Compound & Symmetry & Case & Theory & Remark & Result & experimental value \\
\hline
FeRh3Zn2 & P-3m1 & neutral Fe vacancy, Fe-rich & DFT (r2SCAN) & - & ΔE$_{f}$ 2.64 eV & - \\
cubic Ge4 In3 Pt3 & Im$\bar{3}$m & (321)-oriented surface & DFT (r2SCAN) & - & electron work function 4.27 eV & - \\
Ta2IrPtGaGe & R3m & - & DFT (r2SCAN) & - & volume 18.0 Å3/atom & - \\
orthorhombic Co2 Fe1 Ni2 & Cmmm & - & DFT (r2SCAN) & - & volume 10.9 Å3/atom & - \\
monoclinic Ir1 Mo8 O32 Sc7 & C2/m & - & r2SCAN+U & - & ρ$_{calc}$ 5.35 g/cm^3; energy above the convex hull of competing phases 38 meV per atom & - \\
tetragonal As1 Ga1 O4 & I$\bar{4}$ & - & HSEsol & - & volume 16.4 Å3/atom & As1 Ga1 O4 (P3121): volume 13.61 Å³/atom (173 K, diffraction) \\
trigonal Ga2 Mg1 Ni3 & P$\bar{3}$m1 & (10$\bar{1}$2)-oriented surface & RPBE & - & ΔE_H (RPBE) -0.40 eV; RPBE E$_{ad}$(CH$_{3}$) 0.96 eV; RPBE ΔΔE_ads (H − CH$_{3}$) -1.36 eV & - \\
orthorhombic K1 N7 P4 & Pnma & - & DFT (r2SCAN) & - & calculated energy band gap 4.48 eV & - \\
orthorhombic Pt3 Ru4 & Pnma & - & DFT (r2SCAN) & - & E$_{f}$ 0.01 eV atom⁻¹ & - \\
monoclinic Ba7 Nb2 O12 & P2/c & - & DFT (r2SCAN) & - & total magnetic moment per atom 0.00 μB/atom & - \\
cubic Co1 S1 Se1 & P2$_{1}$3 & (110)-oriented surface & DFT (r2SCAN) & - & surface energy per unit area 0.79 J m-2 & - \\
monoclinic Ag1 Cs1 Hf1 S1 Te2 & P2$_{1}$/m & - & r2SCAN+rVV10 & - & ρ$_{calc}$ 6.50 g/cm^3; energy above the convex hull of competing phases -8 meV per atom; cohesive energy (E$_{coh}$) 4.26 eV atom⁻¹ & - \\
cubic Al2 B1 Mn3 & P4$_{1}$32 & - & DFT (r2SCAN) & - & ρ$_{calc}$ 5.27 g/cm^3; energy above the convex hull of competing phases 144 meV per atom; cohesive energy (E$_{coh}$) 4.07 eV atom⁻¹; D(E$_{F}$) 0.51 per eV per atom & - \\
tetragonal ordered CoGa$_{0.75}$Al$_{0.25}$ & I4/mmm & - & DFT (r2SCAN) & - & total magnetic moment per atom 0.00 μB/atom & - \\
orthorhombic Ni1 Pt3 W2 & Pmmm & - & DFT (r2SCAN) & - & E$_{f}$ -0.27 eV atom⁻¹ & - \\
rhombohedral Ce6 O12 V1 & R$\bar{3}$ & - & DFT (r2SCAN) & - & total magnetic moment per atom 0.26 μB/atom & - \\
monoclinic Na2 S6 Sc2 Sn1 & C2/m & - & DFT (r2SCAN) & - & volume 22.1 Å3/atom & - \\
tetragonal Al1 F1 O4 Sr3 & P4/nmm & (001)-oriented surface & band alignment in G0W0 (on r2SCAN's bands) & - & IP (G0W0, most stable surface) 5.12 eV; one-shot GW electron affinity at the most stable facet -0.54 eV & - \\
tetragonal Al1 C4 Ru12 Zr3 & P4/mmm & (100)-oriented surface & DFT (r2SCAN) & on the ZrRu2Al side of (100), with the saddle 0.23 eV below the gas & r2SCAN N$_{2}$(g) dissociative chemisorption barrier 0.00 eV & - \\
monoclinic Cl2 O7 Sm2 Ta2 & C2/m & - & DFT (r2SCAN) & - & volume 14.4 Å3/atom & - \\
Sc3InO6 & R3 & - & DFT (r2SCAN) & - & low-frequency dielectric constant 17.0 & - \\
rhombohedral Ba1 C2 N2 O2 & R$\bar{3}$c & - & DFT (r2SCAN) & - & volume 14.1 Å3/atom & - \\
LiCa3SiS3 & I-43m & neutral S vacancy & DFT (r2SCAN) & - & change in total cell magnetization due to one vacancy 0.00 μ_B & - \\
tetragonal O5 Pb1 Sr4 & I4/m & - & hybrid DFT (HSE06) & - & E$_{f}$ -2.39 eV atom⁻¹ & - \\